First-principles data

Task: estimate the PBEsol result for potassium magnesium cadmium arsenide (KMg2Cd2As3) [P-4m2].
Answer: volume 25 Å^3/atom

Task: estimate the r2SCAN result for defect pyrochlore CsW2O6.
Answer: volume 15 Å^3/atom

Task: estimate the r2SCAN result for Re3Ir4Cu [P-6m2].
Answer: volume 14 Å^3/atom

Q: What does r2SCAN give for Dy2O2Se [P-3m1]?
A: The volume is 17 Å^3/atom.

Q: What does r2SCAN give for cesium sodium iodide (Cs4NaI3) [Pm-3m]?
A: The volume is 63 Å^3/atom.

Q: What does r2SCAN give for KBH4 (potassium borohydride) [P6_3mc]?
A: The volume is 14 Å^3/atom.
Experiment gives KBH4 (P42/nmc) a volume of 12.01 Å³/atom (diffraction).

Task: estimate the HSE06 result for Hg2Si2O5 [P1].
Answer: volume 19 Å^3/atom

Task: estimate the HSE06 result for Cu2GeS3 [Cmc21].
Answer: volume 19 Å^3/atom

Task: estimate the r²SCAN+U result for Li2CoO2F [P-3m1].
Answer: volume 8 Å^3/atom

Q: What does r2SCAN give for Mg2Zn3Si4As9 [C2]?
A: The volume is 22 Å^3/atom.

Task: estimate the r²SCAN+rVV10 result for KTl4S2I [I4/mcm].
Answer: volume 30 Å^3/atom

Task: estimate the r²SCAN+rVV10 result for RbAcSiSe4 [P21/m].
Answer: volume 31 Å^3/atom